First-principles data

TaMo3B2C2 (Amm2, No. 38); r²SCAN; atomic volume: 10.5 Å3/atom
Na2Po5 (C2/m); r2SCAN+rVV10; atomic volume: 35.7 Å3/atom
NaTlSiO4 (Pnma, No. 62); r²SCAN; atomic volume: 12.9 Å3/atom
LaCrPuO6 (P-31c, No. 163); r²SCAN; atomic volume: 14.2 Å3/atom
C4H4BrN2O3Rb (P2_1/c, No. 14); r2SCAN+rVV10; atomic volume: 12.8 Å3/atom [experiment: volume = 13.48 Å³/atom (293 K, diffraction)]
Cr6Rh5Ir (Immm, No. 71); r²SCAN; atomic volume: 13.6 Å3/atom
Cs2HgI4 (P2_1/m, No. 11); r2SCAN+rVV10; atomic volume: 47.2 Å3/atom [experiment: Cs2HgI4 (P21): volume = 50.80 Å³/atom (diffraction)]
MnAg5Au6 (Immm); r²SCAN; atomic volume: 17.2 Å3/atom
Ni3Ir (Pm-3m, No. 221); r²SCAN; atomic volume: 11.7 Å3/atom
Ag2In2GeO6 (C2/m, No. 12); r²SCAN; atomic volume: 14.6 Å3/atom
Au3Zn4 (Immm, No. 71); r²SCAN; atomic volume: 15.5 Å3/atom
Co5Ni3 (I-4m2, No. 119); r²SCAN; atomic volume: 10.7 Å3/atom
Cs2S2O7 (C2/c, No. 15); r²SCAN; atomic volume: 19.4 Å3/atom
La2YbH8 (Immm, No. 71); r²SCAN; atomic volume: 11.3 Å3/atom
CsRb3Zn2Pb2 (Pm, No. 6); r²SCAN; atomic volume: 41.8 Å3/atom
C18H26 (P-1); r2SCAN+rVV10; atomic volume: 7.7 Å3/atom [experiment: volume = 8.24 Å³/atom (100 K, diffraction)]
Li4Sr2CaAs4 (Immm); r²SCAN; atomic volume: 20.7 Å3/atom
TlBa2Cu2AmO7 (Pmm2); r2SCAN+U; atomic volume: 14.7 Å3/atom
chiolite-type Na5Fe3F14 (P4/mnc, No. 128); r2SCAN+U; atomic volume: 12.6 Å3/atom [experiment: Na5Fe3F14 (P21/c): volume = 12.89 Å³/atom (293 K, diffraction)]
Sc2Co3Ga9 (C2/c, No. 15); r²SCAN; atomic volume: 14.6 Å3/atom
Sr4PbCeO8 (P2/m, No. 10); r²SCAN; atomic volume: 16.0 Å3/atom
Y4Pd3Sn (Pmm2, No. 25); r²SCAN; atomic volume: 23.7 Å3/atom
Ra2SrPuO6 (P2_1/c, No. 14); r2SCAN+U; atomic volume: 17.8 Å3/atom
TlBeCl3 (C2/m, No. 12); r2SCAN+rVV10; atomic volume: 24.0 Å3/atom
PrSeF (P4/nmm, No. 129); r²SCAN; atomic volume: 20.0 Å3/atom
La15FeGe9 (P63mc); r²SCAN; atomic volume: 29.8 Å3/atom
Sc4Ni2RhZn (R-3m, No. 166); r²SCAN; atomic volume: 16.6 Å3/atom
PtAu2F6 (P2_1/c, No. 14); r2SCAN+rVV10; atomic volume: 14.2 Å3/atom
CaLaIn (P6_3/mmc, No. 194); r²SCAN; atomic volume: 32.2 Å3/atom
Pb3HgO3 (R-3, No. 148); r2SCAN+rVV10; atomic volume: 23.6 Å3/atom
Nb2Co2Al (P4/mbm); r²SCAN; atomic volume: 14.5 Å3/atom
TlSnVF6 (P1); r2SCAN+U; atomic volume: 16.5 Å3/atom